{"compound": "Ba4Au3Al intermetallic", "space_group": "Pmm2, No. 25", "system": "neutral barium monovacancy (site 3 of 4), relative to the pure elements, supercell of 32 atoms", "method": "r²SCAN+SOC", "remark": "doubtful: it includes the strain energy of another functional's geometry", "formation energy E_f [eV]": 1.67}
{"compound": "Cs3H2Br", "space_group": "P-3m1, No. 164", "system": "neutral interstitial hydrogen, cell size N_atoms = 24", "method": "MS0", "total magnetization of the cell [μB]": 1, "maximum atom-resolved spin moment [μB]": 0.034}
{"compound": "Ba4Sn3SiGe4", "space_group": "P1", "method": "PET-OMat-S (machine-learned potential)", "ΔHf [eV/atom]": -0.49}
{"compound": "Ir4Rh intermetallic", "space_group": "I4/m, No. 87", "method": "optB88-vdW", "mean density of states in a window of roughly ±0.2 eV centred on EF [states/eV per atom]": 0.991}
{"compound": "Hf3Nb3Si2 (hafnium niobium silicide)", "space_group": "R-3, No. 148", "method": "PBEsol", "calculated bandgap [eV]": 0.00}
{"compound": "Ti4CoBi2", "space_group": "I4/mcm", "system": "(101) surface, 6.5 Å film", "method": "r²SCAN", "remark": "doubtful: it includes the strain energy of another functional's geometry", "specific surface energy [J/m²]": 1.58}
{"compound": "La4PdNi intermetallic", "space_group": "P4/mcc, No. 124", "system": "(101)-oriented surface, film thickness 7.1 Å", "method": "r²SCAN", "remark": "doubtful: it includes the strain energy of another functional's geometry", "specific surface energy [J/m²]": 0.79}
{"compound": "PtPd2Al intermetallic", "space_group": "Fmmm, No. 69", "system": "substitutional nickel impurity at the aluminum site, substituted fraction x = 1/8", "method": "r²SCAN+rVV10", "mean density of states in a window of roughly ±0.4 eV centred on EF [states/eV per atom]": 0.652, "spin polarization ratio near the Fermi energy [%]": -10.18, "total magnetization of the cell [μB]": 1.786, "maximum atom-resolved spin moment [μB]": 1.178}
{"compound": "Sc3Zr intermetallic", "space_group": "C2/m, No. 12", "system": "substitutional titanium impurity at the scandium site (site 1 of 3), substituted fraction x = 1/24", "method": "HSE06", "mean density of states in a window of roughly ±0.4 eV centred on EF [states/eV per atom]": 1.144}
{"compound": "Mg2Cd3S3Se2", "space_group": "R3m, No. 160", "method": "PBEsol", "remark": "without LO-TO splitting", "top zone-centre optical mode [cm⁻¹]": 354}
{"compound": "rhombohedral KNbO3", "system": "substitutional selenium impurity at the oxygen site, substituted fraction x = 1/21", "method": "r²SCAN+D3(BJ)-ATM", "ΔE_sub [eV]": 5.01}
{"compound": "hexagonal CrSi2", "method": "PBEsol", "mean atomic volume [Å3/atom]": 11.6, "measured": "volume 12.02 Å³/atom (diffraction)"}
{"compound": "Ti2Cr2C3 (titanium chromium carbide)", "space_group": "C2/m, No. 12", "method": "HSE12s", "mean density of states in a window of roughly ±0.2 eV centred on EF [states/eV per atom]": 0.482}
{"compound": "Ge8Si5C3", "space_group": "Cm", "system": "neutral Si vacancy (site 5 of 5), 48-atom cell, from the pure elements", "method": "GAM", "remark": "doubtful: it includes the strain energy of another functional's geometry", "formation energy E_f [eV]": 1.42}
{"compound": "ZnTe", "space_group": "F-43m", "system": "Co substituting for Zn, 1 in 27", "method": "LDA", "total magnetization of the cell [μB]": 3.002, "maximum atom-resolved spin moment [μB]": 2.032}
{"compound": "Sr3Ga8 intermetallic", "space_group": "P-1, No. 2", "system": "neutral gallium monovacancy (site 2 of 4), Ga-rich limit, 44-atom supercell", "method": "PET-OMat-S (machine-learned potential)", "formation energy E_f [eV]": 1.55}
{"compound": "Ta8Nb intermetallic", "space_group": "I4/mmm, No. 139", "system": "(110)-oriented surface, film thickness 13.9 Å", "method": "r²SCAN", "work function Φ [eV]": 4.82}
{"compound": "Sn4S3Se4Te", "space_group": "Pm, No. 6", "system": "neutral antisite sulfur on the selenium sublattice (site 2 of 4), relative to the pure elements, supercell of 24 atoms", "method": "PET-OMAD-S+D3(BJ) (machine-learned potential)", "formation energy E_f [eV]": -0.33}
{"compound": "CaRh4As3 (calcium rhodium arsenide)", "space_group": "P4/mmm, No. 123", "system": "substitutional germanium impurity at the arsenic site (8-fold site), substituted fraction x = 1/12", "method": "PBEsol", "ΔE_sub [eV]": -0.39}
{"compound": "α-P3N5", "space_group": "C2/c, No. 15", "system": "substitutional selenium impurity at the nitrogen site (site 2 of 3), substituted fraction x = 1/20", "method": "r²SCAN+D3(BJ)", "ΔE_sub [eV]": 4.98}
{"compound": "rhombohedral CdSnO3", "system": "neutral antisite cadmium on the tin sublattice, relative to the pure elements, supercell of 40 atoms", "method": "BEEF-vdW", "remark": "doubtful: it includes the strain energy of another functional's geometry", "formation energy E_f [eV]": 5.08}
{"compound": "BaAs2O6", "space_group": "C2/c, No. 15", "system": "substitutional antimony impurity at the arsenic site (6-fold site), substituted fraction x = 1/8", "method": "HSE06", "a-axis lattice constant [angstrom]": 7.420, "lattice parameter b [angstrom]": 18.00, "lattice parameter c [angstrom]": 5.092, "avg. dopant–NN distance (6 neighbors) [angstrom]": 1.988, "lattice volume change on a per-atom basis [%]": 2.355}
{"compound": "ScCuOS(100) surface", "space_group": "P4/nmm, No. 129", "system": "film thickness 14.4 Å", "method": "r²SCAN", "remark": "doubtful: the cells may differ in a second way, such as a distortion that only some of them made, so their differences needn't come from the stated change", "E_vac − E_CBM [eV]": 2.34}
{"compound": "Ag2Cu intermetallic", "space_group": "P3m1, No. 156", "system": "substitutional gold impurity at the silver site (site 6 of 6), substituted fraction x = 1/24", "method": "GAM", "remark": "doubtful: it includes the strain energy of another functional's geometry", "ΔE_sub [eV]": -0.21}